compound  symmetry  case  functional  result  expt.
Ca₃S₂Te  P3̄m1  (0001)-plane biaxial strain: -2.25%, cell clamped out of plane  DD-r2SCANH  calculated E_g 2.25 eV  -
zinc-blende MnTe  -  -  r²SCAN  V/N 32.5 Å3/atom  MnTe (P63/mmc): volume = 25.70 Å³/atom (300 K, diffraction)
ordered Ge₀.₅Si₀.₅NbSb  P4̄m2  -  r2SCAN+D3(BJ)  E_f -0.45 eV per atom  -
t-LaNbO₄  -  -  TM  calculated E_g 4.25 eV  LaNbO4 (monoclinic fergusonite, C2/c): band gap = 4.35 eV (powder, UV-vis diffuse reflectance)
MgLa2N2  I4/mmm  -  SOGGA  density of electronic states g(E) within roughly 0.2 eV on either side of the Fermi level 0.369 states/eV per atom  -
Ca2Cu2SbAs  Imma  -  OFR2  density of electronic states g(E) within roughly 0.4 eV on either side of the Fermi level 0.118 states/eV per atom; E_mix (ref. CaCuAs and CaCuSb, both P4/nmm) 10.88 meV/atom  -
Ba2RhCu2  R-3m  -  LDA  density of electronic states g(E) within roughly 0.2 eV on either side of the Fermi level 0.758 states/eV per atom  -
Rh4Ni  I4/m  at 5 GPa  MACE-MPA-0 (machine-learned potential)  lowest ω_opt(Γ) (< 0 if imaginary) 137.8 cm-1  -